Computed values

Within r²SCAN, PdNi₂InSb (P3m1, No. 156) (at a pressure of 5 GPa) is found to have a V/N of 16 Å^3/atom.
GaAlB₃N₅ (R3m, No. 160) (biaxially strained by +1.5% in the (0001) plane, cell otherwise fixed) was studied in GGA-PBEsol, where its calculated electronic band gap equals 2.5 eV.
Within MS2, W₂IrPt (P4/mmm, No. 123) (remark: doubtful: it includes the strain energy of another functional's geometry) is found to have a formation energy per atom of -0.3 eV atom⁻¹.
Within optPBE-vdW, ZrTaTi2Si4 (Pm) is found to have an electronic density of states near the Fermi level (within about 0.2 eV) of 0.482 states/eV per atom.
CsNa₂SbSe₂S₂ (Fmm2, No. 42) was studied in LDA (remark: doubtful), where its electron band mass equals 0.37 mₑ.
Within PET-OMat-S (machine-learned potential), aluminium selenide (R-3c, No. 167) (remark: without LO-TO splitting) is found to have a highest optical phonon frequency at Γ of 348 1/cm.
InAsO4 (Cmmm) was studied in HSE, where its calculated min. direct gap equals 1.942 eV.
Within LDA, RuNiCu4 (P4/mmm) is found to have an electronic density of states near the Fermi level (within about 0.2 eV) of 0.668 states/eV per atom.
Within GGA-PBEsol, BeMg3Te2S2 (Cm) is found to have a V/N of 25 Å^3/atom.
Within r²SCAN+SOC, Pt₃Cd (Pm-3m, No. 221) is found to have an electronic density of states near the Fermi level (within about 0.2 eV) of 0.876 states/eV per atom and a mean Fermi speed of 3.929 10⁵ m/s.
InGaAl2P4 (P-4m2) was studied in r²SCAN, where its Hill-averaged shear modulus G_H equals 47.82 GPa, its Young's modulus (Voigt–Reuss–Hill average) equals 120.7 GPa, its C11 equals 158.5 GPa, its C12 equals 32.65 GPa and its C13 equals 62.55 GPa.
Within rigid-ion Morse (force field), Ca2SnO4 (Pbam) is found to have a V/N of 13 Å^3/atom. In the lab, it shows a volume of 13.02 Å³/atom (diffraction).
Within WC, BaSrFe₂S₆ (Fm-3m, No. 225) is found to have a magnetic moment of 0.7 μB per atom.
BaCuAs (P6₃/mmc, No. 194) was studied in HSE (remark: doubtful: it includes the strain energy of another functional's geometry), where its formation energy per atom equals -0.9 eV atom⁻¹.
SnGeSi4 (Cm) was studied in LDA, where its V/N equals 22 Å^3/atom.
ordered InP₀.₂Sb₀.₈ (R3m, No. 160) (ε_biax = +1.5% in the (0001) plane) was studied in r²SCAN, where its unit-cell parameter a equals 4.615 Å, its c equals 55.24 Å, its volumetric mass density equals 5.339 g/cm3, its average nearest-neighbor distance ⟨d_NN⟩ equals 2.769 Å, its minimum first-shell distance around In equals 2.567 Å and its maximum distance from In to its first-shell neighbors equals 2.847 Å.
Within HSE, Zn₂AsI (I-42d, No. 122) is found to have a calculated electronic band gap of 2.2 eV.
Within r²SCAN, Ti₂CrN (R-3m, No. 166) is found to have a formation energy per atom of -0.8 eV atom⁻¹.
Ti₄PdHg (P4/mmm, No. 123) was studied in TM, where its formation energy per atom equals -0.3 eV atom⁻¹.
Within MACE-MPA-0 (machine-learned potential), hexagonal diamond elemental tin (ε_biax = -1.5% in the (0001) plane) (remark: without LO-TO splitting) is found to have a highest optical phonon frequency at Γ of 167 1/cm. Experiment gives Sn (β-Sn, I41/amd) a highest zone-centre phonon of 126.6 cm⁻¹ (Γ5 mode, zero-pressure value of fit to pressure data, Raman spectroscopy).
Within LDA, Zr₃Mo (Cmmm, No. 65) (at the lattice parameters of Ta₃Mo) is found to have an electronic density of states near the Fermi level (within about 0.2 eV) of 1.056 states/eV per atom.
tetragonal tungstic oxide (P4/ncc, No. 130) (ε_[110] = +1.5%, uniaxial) was studied in r²SCAN, where its unit-cell parameter a equals 5.281 Å, its c equals 7.914 Å, its volumetric mass density equals 6.976 g/cm3, its average nearest-neighbor distance ⟨d_NN⟩ equals 1.821 Å, its minimum first-shell distance around O equals 1.741 Å and its maximum distance from O to its first-shell neighbors equals 1.907 Å. Measurements on unstrained WO3 (P4/ncc) find a = 5.288, c = 7.863 Å (diffraction). Measurements on unstrained WO3 (monoclinic, P21/c) find a density of 7.2 g/cm³.
Within GGA-PBEsol, Y₃PdAg₂ (P4/mmm, No. 123) (at a pressure of 0.5 GPa) is found to have a frequency of the lowest Γ-point optical mode (negative values denote imaginary frequencies) of 60.47 1/cm.
ordered Hg₀.₅Zn₀.₅S (Pmn2₁, No. 31) was studied in LDA, where its V/N equals 21 Å^3/atom.
Cs₅K₃S₂Se₂ (Cm, No. 8) (under uniaxial strain of +2.4% in the [100] direction, other dimensions fixed) was studied in r²SCAN, where its ε(0) equals 7.
Li₂CdPbO₄ (I-42m, No. 121) was studied in GGA-PBEsol, where its frequency of the lowest Γ-point optical mode (negative values denote imaginary frequencies) equals 88.92 1/cm.
Within MS2, TiRhZn (P-3m1, No. 164) (remark: doubtful: it includes the strain energy of another functional's geometry) is found to have a formation energy per atom of -0.6 eV atom⁻¹.
L12 MnNi3 (Pm-3m) (+1.6% biaxial strain in the (001) plane) was studied in HSE12s (remark: doubtful), where its frequency of the lowest Γ-point optical mode (negative values denote imaginary frequencies) equals 177.4 1/cm.
CsAuTeSe₂ (C2/c, No. 15) was studied in PET-OMat-S (machine-learned potential), where its V/N equals 37 Å^3/atom.
Ga₃AlSb₂As₂ (Pmm2, No. 25) was studied in GGA-PBEsol, where its bulk modulus K equals 59 GPa.
Pd₃Ge (Pm-3m, No. 221) was studied in HSE (remark: without LO-TO splitting), where its highest optical phonon frequency at Γ equals 225 1/cm.
TiGeO₄ (I-4m2, No. 119) (ε_biax = -1.2% in the (001) plane) was studied in HSEsol, where its calculated min. direct gap equals 4.241 eV.